Calculations on Cu substituting for Co (next to 6 Co, 1 Ge and 6 Si) in Co4GeSi3 (space group R3) (1 in 16) with GGA-PBEsol yield an a-axis length of 6.267 Å, a lattice parameter c of 7.754 Å, a doped-site bond distance d_avg, averaged over the 13 nearest neighbours of 2.567 Å and a per-atom volume change ΔV/V_0 of 0.905 %. Calculations on B substituting for C in HfZrC2 (space group R-3m) (1 in 14) with GGA-PBEsol yield an a-axis length of 3.288 Å, a lattice parameter c of 16.10 Å, a doped-site bond distance d_avg, averaged over the 6 nearest neighbours of 2.367 Å and a per-atom volume change ΔV/V_0 of 0.712 %. Calculations on ScSi2NbO8 (space group I-4m2) with GGA-PBEsol yield an a-axis length of 6.490 Å and a lattice parameter c of 5.918 Å. Calculations on a selenium-for-nitrogen substitution (next to 6 Sc) in YSc2N3 (space group P4/mmm) (16.7% Se) with r²SCAN yield an a-axis length of 3.406 Å, a lattice parameter c of 14.93 Å, a doped-site bond distance d_avg, averaged over the 6 nearest neighbours of 2.650 Å and a per-atom volume change ΔV/V_0 of 14.22 %. With GGA-PBE, we obtain for a boron-for-silicon substitution (site 1 of 5) in SnSi5 (space group P3m1) (1 in 20) an a-axis length of 3.922 Å, a lattice parameter c of 9.824 Å, a doped-site bond distance d_avg, averaged over the 4 nearest neighbours of 2.188 Å and a per-atom volume change ΔV/V_0 of -4.119 %. Calculations on BaPbTi2O6 (space group P4/mmm) with GGA-PBEsol yield an a-axis length of 3.955 Å, a lattice parameter c of 7.896 Å, a mass density of 7.208 g/cm3, an average nearest-neighbor distance of 2.132 Å and an average bond length from Pb to its 12 closest atoms of 2.781 Å. Calculations on a calcium-for-strontium substitution in SrAl4 (space group I4/mmm) (1 in 5) with GGA-PBE yield an a-axis length of 4.440 Å, a lattice parameter c of 11.27 Å, a doped-site bond distance d_avg, averaged over the 16 nearest neighbours of 3.484 Å and a per-atom volume change ΔV/V_0 of -1.009 %. Experimentally, ZrSiO4 (I41/a) has a = 4.776, c = 10.62 Å (diffraction). Calculations on scheelite-type ZrSiO4 with GGA-PBEsol yield an a-axis length of 4.734 Å and a lattice parameter c of 10.46 Å.